Simulation summary

formula & symmetry & theory & remark & result & experiment \\
\hline
rhombohedral MoSi$_3$N$_4$F$_4$ & R3m & r2SCAN+rVV10 & - & magnetic moment 0.0 μB/atom & - \\
tetragonal TlTe & I4/mcm & r2SCAN & - & volume 34 Å³ per atom & volume = 32.37 Å³/atom (diffraction) \\
tetragonal Ru$_2$LaAs$_2$ & I4/mmm & PBE & metallic, and in good metals electrons carry most of the heat & Wiedemann–Franz estimate of the electron thermal conductivity in r2SCAN at 300 K 8.60 W m-1 K-1; Debye-averaged speed of sound 2.68 km s⁻¹; highest acoustic velocity v$_{max}$ over all propagation directions 5.50 km s⁻¹; speed of the slowest acoustic mode in its slowest direction 1.95 km s⁻¹; acoustic impedance Z (polycrystal) 38.2 MRayl; κ$_{min}$ (Cahill, 300 K) 0.68 W m-1 K-1 & - \\
Rb2TeS2 & C2/c & r2SCAN+rVV10 & - & formation energy -1.0 eV atom⁻¹ & - \\
Rb5K2Te3 & I4/mmm & r2SCAN+rVV10 & - & magnetic moment 0.0 μB/atom & - \\
cubic InMn$_3$C & Pm$\bar{3}$m & r2SCAN & the magnetic order is undecided & magnetic moment 0.0 μB/atom & - \\
cubic CrBeLa$_2$O$_6$ & Fm$\bar{3}$m & r2SCAN & - & magnetic moment 0.0 μB/atom & - \\
CaHfO2(OH)2 & P21/c & r2SCAN+rVV10 & - & volume 10 Å³ per atom & - \\
tetragonal BiMnLaO & P4/nmm & r2SCAN+rVV10 & - & magnetic moment 0.0 μB/atom & - \\
orthorhombic U$_2$LuO$_6$ & Immm & r2SCAN & - & D$_{calc}$ 10.83 g cm⁻³; cohesive energy E$_c$ 7.31 eV atom⁻¹; DOS(E$_F$) 0.31 per eV per atom & - \\
hexagonal Ti & P6/mmm & r2SCAN & - & formation energy 0.0 eV atom⁻¹ & - \\
tetragonal MnRb$_2$ClF$_4$ & P4/mmm & HSE06 & - & volume 26 Å³ per atom & - \\
monoclinic Tl$_4$RbCl$_5$ & P2$_1$ & r2SCAN & - & volume 32 Å³ per atom & - \\
orthorhombic CuBa$_2$F$_6$ & Cmce & PBE & - & formation energy -3.1 eV atom⁻¹ & - \\
EuO & Fm-3m & r2SCAN+rVV10 & - & magnetic moment 3.5 μB/atom & saturation moment per atom = 3.5 μB (rock salt, low-temperature limit) \\
orthorhombic GeSi$_2$Se$_4$S$_2$ & Fdd2 & PBE & - & volume 31 Å³ per atom & - \\
tetragonal ScSrBaSbO$_6$ & I$\bar{4}$ & HSE06 & - & volume 13 Å³ per atom & - \\
orthorhombic Eu$_2$SiN$_3$H & Immm & r2SCAN & - & formation energy -1.0 eV atom⁻¹ & - \\
tetragonal RhSi$_5$C$_4$ & P$\bar{4}$m2 & PBE & - & volume 11 Å³ per atom & - \\
tetragonal VNiAg$_2$S$_4$ & P$\bar{4}$2c & r2SCAN & - & largest local moment 0.82 μ_B; magnetization 0.06 T; energy of the lowest non-ferromagnetic order relative to the ferromagnetic state -43 meV per magnetic atom & - \\
hexagonal Ga$_2$Au$_2$Sb & P6$_3$/mmc & r2SCAN & - & shear modulus G 17 GPa; elastic modulus (E) 47 GPa & - \\
monoclinic InLi$_3$Cl$_6$ & - & r2SCAN+rVV10 & - & magnetic moment 0.0 μB/atom & - \\
tetragonal SrGe$_2$ & I4$_1$/amd & r2SCAN & - & formation energy -0.5 eV atom⁻¹ & - \\
trigonal Pt$_2$GdSrAs$_2$ & P$\bar{3}$m1 & r2SCAN & - & largest local moment 7.04 μ_B; absolute DOS spin polarization at E$_F$ 0.0 % & - \\